First-principles data

monoclinic Zn2MgO3 in #8 by SevenNet-0 (machine-learned potential) → volume 12.4 Å³ per atom
β′-ZnAg by PBEsol → volume 15.2 Å³ per atom; vs experiment: volume = 15.72 Å³/atom (diffraction)